At the r2SCAN level, Y$_2$RuIr$_3$Ga$_4$ [P-4m2, No. 115] shows a lattice constant a of 4.294 Å and a lattice constant c of 9.777 Å.
According to r2SCAN, Ba$_2$TiSe$_4$ [P2$_1$/m, No. 11] has a lattice constant a of 7.187 Å, a lattice constant b of 7.103 Å and a lattice constant c of 9.255 Å.
According to r2SCAN, a silver-for-magnesium substitution (Ag$_{Mg}$) in Mg$_2$Pt$_6$B [Fm-3m, No. 225] (substitution level 1/8) has a lattice constant a of 8.090 Å, a mean distance from the doped site to its 12 nearest neighbours of 2.887 Å and a change in volume per atom of 0.300 %.
According to r2SCAN, a cadmium-for-titanium substitution (Cd$_{Ti}$) in n = 2 Ruddlesden–Popper Sr$_3$Ti$_2$O$_7$ (substitution level 1/8) has a lattice constant a of 3.932 Å, a lattice constant c of 20.42 Å, a mean distance from the doped site to its 6 nearest neighbours of 2.095 Å and a change in volume per atom of 1.934 %.
At the PBEsol level, Mn$_3$Fe$_5$ [R-3m, No. 166] (remark: not the ground state; doubtful) shows a lattice constant a of 2.421 Å and a lattice constant c of 47.51 Å.
According to r2SCAN, VW$_2$Ge$_3$Si$_3$ [I4mm, No. 107] has a lattice constant a of 3.242 Å and a lattice constant c of 23.96 Å.
According to r²SCAN+rVV10, a bismuth-for-platinum substitution (Bi$_{Pt}$) in ZrPtSe$_2$Te$_2$ [P-3m1, No. 164] (substitution level 1/4) has a lattice constant a of 3.903 Å, a lattice constant c of 12.59 Å, a mean distance from the doped site to its 6 nearest neighbours of 2.965 Å and a change in volume per atom of 5.069 %.
At the r2SCAN level, an indium-for-cadmium substitution (In$_{Cd}$) in Rb$_2$SrCdAs$_2$ [P-4m2, No. 115] (substitution level 1/4) shows a lattice constant a of 4.996 Å, a lattice constant c of 8.227 Å, a mean distance from the doped site to its 4 nearest neighbours of 2.992 Å and a change in volume per atom of 1.657 %.
At the r2SCAN level, an iodine-for-selenium substitution (I$_{Se}$) (site 4 of 6) in CaAsSe$_3$ [P1, No. 1] (substitution level 1/18) shows a lattice constant a of 5.968 Å, a lattice constant b of 6.055 Å, a lattice constant c of 8.261 Å and a change in volume per atom of 1.707 %.
At the PBEsol level, a scandium-for-platinum substitution (Sc$_{Pt}$) in VPt$_3$ [Pm-3m, No. 221] (substitution level 1/24) shows a lattice constant a of 3.881 Å, a mean distance from the doped site to its 12 nearest neighbours of 2.765 Å and a change in volume per atom of 0.898 %.
According to HSE06, BaWO$_4$ [C2/c, No. 15] has a lattice constant a of 5.655 Å and a lattice constant c of 12.73 Å.
According to r2SCAN, a zirconium-for-yttrium substitution (Zr$_{Y}$) in YScPt [P31m, No. 157] (substitution level 1/9) has a lattice constant a of 7.074 Å, a lattice constant c of 4.652 Å, a mean distance from the doped site to its 15 nearest neighbours of 3.330 Å and a change in volume per atom of -1.036 %.
According to r2SCAN, BaCaCuBiO$_5$ [P4mm, No. 99] has a lattice constant a of 4.004 Å and a lattice constant c of 8.577 Å.
At the HSE06 level, a germanium-for-cadmium substitution (Ge$_{Cd}$) in chalcopyrite CdSiAs$_2$ (substitution level 1/10) shows a lattice constant a of 5.945 Å, a lattice constant c of 10.90 Å, a mean distance from the doped site to its 4 nearest neighbours of 2.682 Å and a change in volume per atom of 0.378 %.
According to r2SCAN, Bi2Ge3O9 [P63/m] has a lattice constant a of 7.002 Å and a lattice constant c of 9.903 Å. In the lab, it shows a = 7.006, c = 9.786 Å (diffraction).
According to r2SCAN, Ta2NbW5 [P2/m] has a lattice constant a of 2.787 Å, a lattice constant b of 9.067 Å, a lattice constant c of 5.311 Å and a β of the conventional cell of 100.0 °.
According to r2SCAN, a copper-for-silver substitution (Cu$_{Ag}$) (site 1 of 3) in Pt$_3$Ag$_5$ [R-3m, No. 166] (substitution level 1/20) has a lattice constant a of 5.632 Å, a lattice constant c of 14.10 Å, a mean distance from the doped site to its 12 nearest neighbours of 2.795 Å and a change in volume per atom of -0.954 %.
According to PBEsol, a rhodium-for-lithium substitution (Rh$_{Li}$) in LiNbO3-type LiTaO$_3$ (substitution level 1/8) has a lattice constant a of 5.142 Å, a lattice constant c of 13.90 Å, a mean distance from the doped site to its 6 nearest neighbours of 2.255 Å and a change in volume per atom of 1.084 %.
At the r²SCAN+D3(BJ) level, HfZrSe$_3$Te [P-3m1, No. 164] shows a lattice constant a of 3.810 Å and a lattice constant c of 25.49 Å.
According to r2SCAN, an arsenic-for-tellurium substitution (As$_{Te}$) (site 1 of 2) in Y$_4$SiGeTe$_2$ [P2/m, No. 10] (substitution level 1/8) has a lattice constant a of 7.322 Å, a lattice constant b of 4.221 Å, a lattice constant c of 7.476 Å, a mean distance from the doped site to its 6 nearest neighbours of 3.006 Å and a change in volume per atom of -1.424 %.
At the r2SCAN level, AlB2-type WB2 [P6/mmm] shows a lattice constant a of 2.999 Å, a lattice constant c of 3.371 Å, a density of 12.99 g/cm³, a mean distance to the nearest neighbour of 1.960 Å and a mean distance from W to its 12 nearest neighbours of 2.416 Å. When it is measured, a = 3.02, c = 3.05 Å (AlB2 type). When WB2 (hexagonal) is measured, the density is 12.75 g/cm³.
According to HSE06, RaMg$_2$S$_3$ [Immm, No. 71] has a lattice constant a of 4.190 Å, a lattice constant b of 5.238 Å, a lattice constant c of 12.99 Å, a density of 4.319 g/cm³, a mean distance to the nearest neighbour of 2.629 Å and a shortest distance between two atoms of 2.471 Å.
At the r2SCAN level, a palladium-for-copper substitution (Pd$_{Cu}$) in LaCuO$_3$ [Imma, No. 74] (substitution level 1/8) shows a lattice constant a of 5.440 Å, a lattice constant b of 7.713 Å, a lattice constant c of 5.551 Å, a mean distance from the doped site to its 6 nearest neighbours of 1.998 Å and a change in volume per atom of 1.706 %.
At the r2SCAN level, Cl substituting for S (site 3 of 3) in a sheet of Zr4S7Se (1 in 21) shows a lattice constant a of 7.396 Å, a height between the outermost atoms of 3.156 Å, a mean distance from the doped site to its 3 nearest neighbours of 2.727 Å and a change in area per atom of -0.471 %.